[B3LYP] HfSiO4 (space group F-43m): computed VBM–CBM gap = 6.57 eV; vs experimental value: HfSiO4 (amorphous): band gap = 6.0 eV
[DFT (PBEsol)] MgGeO3 (space group C2/m): computed VBM–CBM gap = 2.81 eV; vs experimental value: MgGeO3 (Pbca): optical gap = 5.68 eV (polycrystal, 295 K, diffuse reflectance)
[HSEsol] Ge1 Hf3 O8 (space group Cm, No. 8): computed VBM–CBM gap = 4.61 eV
[HSE06@PBE] K2 Mg1 O4 Si1 (space group F-43m, No. 216): computed VBM–CBM gap = 4.41 eV
[BLYP] Al3 Ni1 (space group Imm2, No. 44), using the TiAl3 cell parameters: computed VBM–CBM gap = 0.00 eV; vs experimental value: unstrained Al3 Ni1 (Pnma): band gap = 0 eV (metallic, no gap)
[PBE0@PBE] As2 O6 Sr1 (space group P-31m, No. 162), 4 GPa: computed VBM–CBM gap = 6.59 eV
[GW (G0W0@PBE)] zinc-blende GaAs (space group F-43m), -1.5% uniaxial strain along [111]: computed VBM–CBM gap = 0.52 eV; vs experimental value: unstrained GaAs (sphalerite, F-43m): band gap = 1.42 eV (298 K)
[GW (G0W0@PBE)] Cs1 In1 O2 (space group P63/mmc, No. 194), 8 GPa: computed VBM–CBM gap = 3.79 eV
[PBE0@PBE] Ge1 S4 Sb2, nanosheet: computed VBM–CBM gap = 1.16 eV
[PBE0@PBE] Mg5 Se6 Te2 Zn3 (space group P1, No. 1), P1 site ordering, fraction of unlike pairs = 54%: computed VBM–CBM gap = 3.06 eV
[DFT-LDA] AlB5N4P2 (space group P3m1), at 0.5 GPa (remark: doubtful: the cell's symmetry or starting geometry may have kept it from a lower structure): computed VBM–CBM gap = 0.00 eV
[HSE06 hybrid DFT] PbAs2CSe5 (space group P3m1): computed VBM–CBM gap = 0.37 eV
[HSE06@PBE] Cl2 Mg1, nanosheet: computed VBM–CBM gap = 7.49 eV
[DFT-LDA] Ba2 S6 Ti1 V1 (space group P-3m1, No. 164), (11-20) biaxial strain, ε∥ = +1.5%, ε⊥ = 0: computed VBM–CBM gap = 0.00 eV
[DFT (PBEsol)] In2 O5 Zn2 (space group P63/mmc, No. 194): computed VBM–CBM gap = 0.64 eV; vs experimental value: In2 O5 Zn2 (phase not stated): band gap = 2.9 eV (3.6e+20 carriers per cm³)
[HSE06 hybrid DFT] CsRbBr8 (space group Pc): computed VBM–CBM gap = 3.22 eV